DFT results

| Compound | Space group | Case | Method | Result | observed |
|---|---|---|---|---|---|
| siegenite (CoNi2S4) | - | ε_biax = -1% in the (100) plane | DFT (PBE) | density 4.927 g/cm³; mean distance to the nearest neighbour 2.172 Å; shortest distance from Co to its first shell of neighbours 2.129 Å; longest distance from Co to its first shell of neighbours 2.134 Å; strain normal to the (100) plane 0.979 % | - |
| osbornite (titanium mononitride) | - | - | r2SCAN meta-GGA | density 5.393 g/cm³; mean distance to the nearest neighbour 2.120 Å; lattice constant a 4.240 Å; mean distance from the Ti site to its 6 nearest neighbours 2.120 Å | density 5.388 g/cm³ (cubic, Fm3m, theoretical (X-ray) density), a = 4.24 Å |
| RuSi2 | Fm-3m | - | DFT (PBEsol) | density 5.857 g/cm³; mean distance to the nearest neighbour 2.437 Å; lattice constant a 5.629 Å; mean distance from the Ru site to its 8 nearest neighbours 2.437 Å | - |
| SnMgSe2 | P4mm | at 3 GPa | PBE+D3(BJ) | density 5.449 g/cm³; mean distance to the nearest neighbour 2.679 Å; mean distance from the Se site to its 4 nearest neighbours 2.747 Å | - |
| TiAlN2 | P3m1 | - | DFT (PBEsol) | density 3.803 g/cm³; mean distance to the nearest neighbour 1.921 Å; lattice constant a 3.164 Å; lattice constant c 15.54 Å; mean distance from the Ti site to its 4 nearest neighbours 1.973 Å | - |
| L12 Pd3Fe | Pm-3m | - | DFT (PBEsol) | density 11.13 g/cm³; mean distance to the nearest neighbour 2.704 Å; lattice constant a 3.824 Å; mean distance from the Pd site to its 12 nearest neighbours 2.704 Å | a = 3.849 Å |
| titanium monophosphide | Fm-3m | - | DFT (PBEsol) | density 4.373 g/cm³; mean distance to the nearest neighbour 2.465 Å; lattice constant a 4.929 Å; mean distance from the P site to its 6 nearest neighbours 2.465 Å | TiP (hexagonal, P63/mmc): density 4.27 g/cm³ (theoretical density) |
| CoF3 | R-3c | - | DFT (PBE) | density 4.059 g/cm³ | density 3.89 g/cm³ (293 K) |